Simulation summary

Ba2 Cd1 Ge4 Si1 Sr1 [Cm] by PBEsol → volume 26 Å³/atom
Li2SO [P63mc] by PBE+D3(BJ) → volume 12 Å³/atom
IrWO5 [Amm2] by PBE → volume 13 Å³/atom
beta-W-type Nb₃In by vdW-DF-C09 → volume 18 Å³/atom [measured: volume 18.64 Å³/atom (diffraction)]
C1 N5 Ti6 [Cmmm] by r²SCAN → volume 10 Å³/atom
N4 Pb1 Si2 [Pm] by PET-MAD-S 1.6 (machine-learned potential) → volume 12 Å³/atom
orthorhombic tridymite (SiO2) [C2221] by PBEsol → volume 15 Å³/atom [measured: volume 15.08 Å³/atom (diffraction)]
θ-aluminum(III) oxide [C2/m] by MACE-MPA-0+D3(BJ) (machine-learned potential) → volume 9 Å³/atom [measured: volume 9.37 Å³/atom (diffraction)]
Pd-Ni compound Pd₂Ni₃ [C2/m] by LDA → volume 12 Å³/atom
2H-WSSe by rev-vdW-DF2 → volume 19 Å³/atom
AlN [Fm-3m] by PBEsol → volume 8 Å³/atom [measured: AlN (P63mc): volume 10.43 Å³/atom (diffraction)]
antifluorite Na2Se [Fm-3m] by r2SCAN+D3(BJ) → volume 25 Å³/atom [measured: volume 26.31 Å³/atom (diffraction)]